## bcc rubidium, 4.5 GPa
DFT (PBEsol) results
cell volume per atom: 49.2 A^3/atom
experiment: Rb (Im-3m) at ambient pressure: volume = 88.37 Å³/atom (77 K, diffraction)

## anti-NiAs-type niobium nitride
r2SCAN meta-GGA results
cell volume per atom: 10.7 A^3/atom
experiment: volume = 10.55 Å³/atom (diffraction)

## GaAs (gallium arsenide), (001) in-plane biaxial strain of -2%
PET-MAD-S 1.6 (machine-learned potential) results
cell volume per atom: 22.3 A^3/atom
experiment: unstrained GaAs (F-43m): volume = 22.59 Å³/atom (diffraction)

## RuWAlC in P-6m2
PET-MAD-S 1.6 (machine-learned potential) results
cell volume per atom: 12.2 A^3/atom

## MgZnO2 in P3m1, -1% biaxial strain in the (0001) plane
rigid-ion Morse (force field) results
cell volume per atom: 11.8 A^3/atom

## HgCdS2 in R3m
DFT (PBE) results
cell volume per atom: 26.5 A^3/atom

## SnSiGe2 in P-4m2
rSCAN results
cell volume per atom: 24.9 A^3/atom

## rocksalt tin telluride, 3 GPa
r2SCAN+SOC results
cell volume per atom: 30.4 A^3/atom
experiment: SnTe (Fm-3m) at ambient pressure: volume = 31.11 Å³/atom (diffraction)

## Cr3Si-type Nb3Sb
DFT (PBE) results
cell volume per atom: 18.8 A^3/atom
experiment: volume = 18.19 Å³/atom (diffraction)

## CuRhAl2 in P4/mmm
DFT (PBEsol) results
cell volume per atom: 13.1 A^3/atom

## CdCaC2O6 in R-3
PET-OMAD-S (machine-learned potential) results
cell volume per atom: 11.8 A^3/atom

## In4P3Bi in P-43m
DFT (PBEsol) results
cell volume per atom: 28.2 A^3/atom